Calculated properties

Formula & Space group & Case & Theory & Remark & Result & measured \\
\hline
KAgCoO$_{2}$ & P$\bar{1}$ & - & PBE+U & - & net spin moment 0.1 μ_B/atom & - \\
Ba$_{2}$OI$_{2}$ & Cmmm & -1% [010] uniaxial strain & WC & - & ΔE vs. the undeformed cell 0.283 meV/atom; σ$_{uniaxial}$ (tensile > 0) -0.273 GPa & - \\
GaAl6P7 & R3m & +2% uniaxial strain along [1-100] & MACE-MPA-0+D3(BJ) (machine-learned potential) & - & mean atomic volume 20 Å³/atom & - \\
SnSi$_{3}$C$_{2}$Ge$_{2}$ & P3m1 & - & PBE & - & heat of formation 0.2 eV per atom & - \\
Pt$_{8}$Ge$_{3}$Si$_{5}$ & Pm & - & PET-OMAD-S (machine-learned potential) & - & B$_{0}$ 176 GPa & - \\
MgSn$_{3}$O$_{4}$ & P4mm & - & MACE-MPA-0+D3(BJ) (machine-learned potential) & doubtful: the cell is unstable against strain in DFT & c$_{44}$ 7.87 GPa; Poisson's ratio (Voigt–Reuss–Hill average) 0.332 & - \\
LiMnPO4 & R-3 & - & PBE & not the ground state & maximum local spin moment 4.487 μB; total energy with respect to the Pnma structure 71.93 meV/atom & LiMnPO4 (olivine, Pnma): ordered moment 4.29 μB (for Mn) \\
silicon (Si) & Pm$\bar{3}$m & (111)-plane biaxial strain: +2%, cell clamped out of plane & LDA & - & density of states within about 0.2 eV of the Fermi energy 0.446 states/eV per atom; mean magnitude of the group velocity on the Fermi surface 12.86 10⁵ m/s; ΔE vs. the undeformed cell 9.290 meV/atom; mean biaxial stress (tension positive) 4.481 GPa & - \\
HfTaC$_{2}$ & P$\bar{4}$m2 & - & PET-OMat-S (machine-learned potential) & without LO-TO splitting & maximum zone-center phonon frequency (no LO-TO splitting) 709 cm⁻¹ & - \\
MoRu & P$\bar{6}$m2 & - & rev-vdW-DF2 & - & mean atomic volume 15 Å³/atom & - \\
Sc$_{6}$BN$_{7}$ & C2/m & - & SevenNet-0 (machine-learned potential) & - & frequency of the lowest Γ-point optical mode (negative values denote imaginary frequencies) -923.3 cm⁻¹ & - \\
Mn$_{2}$ZnS$_{3}$ & C2/c & - & r2SCAN & not the ground state; doubtful: it includes the strain energy of another functional's geometry & heat of formation -0.9 eV per atom & - \\